Calculated properties

With DFT (r2SCAN), we obtain for post-perovskite NaZnF3 (space group Cmcm, No. 63) a bulk modulus B of 73 GPa. When NaZnF3 (Cmcm) is measured, the bulk modulus is 69.88 GPa (synchrotron X-ray diffraction in a diamond anvil cell).
Calculations on orthorhombic ScMgPt2Ga4 (space group Amm2, No. 38) with DFT (r2SCAN) yield a bulk modulus B of 118 GPa.
Calculations on hexagonal Ni3Sn (space group P63/mmc, No. 194) with DFT (r2SCAN) yield a bulk modulus B of 187 GPa.
With DFT (r2SCAN), we obtain for delafossite CuInO2 a bulk modulus B of 140 GPa.
With DFT (r2SCAN), we obtain for orthorhombic Ti2TaC3 (space group Pnma, No. 62) a bulk modulus B of 291 GPa.
With DFT (r2SCAN), we obtain for Pd9AuSb2 (space group P4/mmm) a bulk modulus B of 165 GPa.
With DFT (r2SCAN), we obtain for triclinic Hg2Mo2O7 (space group P-1, No. 2) a bulk modulus B of 45 GPa.
Calculations on tetragonal Sc2AuGa (space group P4/mmm, No. 123) with DFT (r2SCAN) yield a bulk modulus B of 97 GPa.
Calculations on tetragonal SrPbTe2 (space group P4/mmm, No. 123) with r²SCAN+rVV10 yield a bulk modulus B of 41 GPa.
Calculations on tetragonal VPt6Sb (space group P4/mmm, No. 123) with DFT (r2SCAN) yield a bulk modulus B of 218 GPa.
Calculations on orthorhombic CuMg14MnO16 (space group Pmmm, No. 47) with r²SCAN+U yield a bulk modulus B of 169 GPa.
Calculations on cubic CaScZnGa (space group F-43m, No. 216) with DFT (r2SCAN) yield a bulk modulus B of 59 GPa.
Calculations on rhombohedral MnSeS (space group R3m, No. 160) with r²SCAN+rVV10 yield a bulk modulus B of 36 GPa.
Calculations on triclinic AgAu2F8 (space group P-1, No. 2) with r²SCAN+rVV10 yield a bulk modulus B of 37 GPa.
With DFT (r2SCAN), we obtain for orthorhombic V3W3Al2 (space group Pmm2, No. 25) a bulk modulus B of 219 GPa.
Calculations on orthorhombic Zr2Pd2Au (space group Cmcm, No. 63) with DFT (r2SCAN) yield a bulk modulus B of 150 GPa.